DFT results

Task: estimate the DFT-LDA result for ordered GaP0.75As0.25 in R-3m.
Answer: energy of formation -0.07 eV/atom

Q: What does DFT (r2SCAN) give for Cu2FeSn4 in I4/mmm?
A: The energy of formation is 0.36 eV/atom.

Task: estimate the SCAN+rVV10 result for IrN2SnSr2 in Pmmm.
Answer: energy of formation -0.59 eV/atom

Q: What does DFT (r2SCAN) give for AsCdPd5 in P4/mmm?
A: The energy of formation is -0.42 eV/atom.

Task: estimate the PET-OMat-S (machine-learned potential) result for AuC2Cs in P4/mmm.
Answer: energy of formation 0.09 eV/atom

Task: estimate the DFT-LDA result for AlIn2LuS4Se2 in P1 (remark: doubtful: it includes the strain energy of another functional's geometry).
Answer: energy of formation -1.03 eV/atom

Task: estimate the MACE-MPA-0 (machine-learned potential) result for Lu6TaO12 in R-3.
Answer: energy of formation -3.64 eV/atom

Task: estimate the DFT (PBEsol) result for NaBeP in P4/nmm.
Answer: energy of formation -0.46 eV/atom

Q: What does WC give for B3GaN4 in P3m1 (remark: doubtful: it includes the strain energy of another functional's geometry)?
A: The energy of formation is -0.73 eV/atom.

Task: estimate the HSE06+D3(BJ) result for BiSCl in P3m1.
Answer: energy of formation -0.72 eV/atom
Experimentally, BiSCl (Pnma) has a formation enthalpy of -208 kJ/mol (give or take 0.023, at 298 K, from decomposition pressures).

Task: estimate the PET-MAD-S 1.6 (machine-learned potential) result for PbTi2Zn in P4/mmm.
Answer: energy of formation -0.13 eV/atom

Task: estimate the AM05 result for Ag2MgTe2 in P-3m1.
Answer: energy of formation -0.29 eV/atom

Task: estimate the DFT (r2SCAN) result for Lu2NiRh in P4/mmm.
Answer: energy of formation -0.72 eV/atom

Task: estimate the hybrid DFT (HSE06) result for Fr2WOCl5 in I4mm.
Answer: energy of formation -1.63 eV/atom

Task: estimate the SevenNet-0 (machine-learned potential) result for CuAg2C3N3Se3 in Cm.
Answer: energy of formation 0.24 eV/atom

Task: estimate the DFT-LDA result for Au5Tl in Cmmm.
Answer: energy of formation 0.06 eV/atom

Q: What does SG4 give for CuMgSi2Sr in I-4m2?
A: The energy of formation is -0.35 eV/atom.

Task: estimate the MS1 result for ordered PbS0.25Te0.75 in C2/m (remark: doubtful: it includes the strain energy of another functional's geometry).
Answer: energy of formation -0.38 eV/atom

Task: estimate the mBEEF result for ordered AgCd0.5Zn1.5AlS4 in P1 (remark: doubtful: it includes the strain energy of another functional's geometry).
Answer: energy of formation -0.87 eV/atom

Task: estimate the DFT-LDA result for K2NaLiS2 in P-4m2.
Answer: energy of formation -1.26 eV/atom

Q: What does DFT (PBEsol) give for Cd2Mg4OS5 in Cm?
A: The energy of formation is -1.28 eV/atom.

Task: estimate the BEEF-vdW result for ordered In0.25Ga0.75P0.75As0.25 in P3m1.
Answer: energy of formation -0.32 eV/atom

Task: estimate the DFT (PBEsol) result for HfNb2VC4 in P4/mmm.
Answer: energy of formation -0.63 eV/atom

Task: estimate the SevenNet-l3i5 (machine-learned potential) result for ordered SrHf0.5Zr0.5O3 in I4/m.
Answer: energy of formation -3.31 eV/atom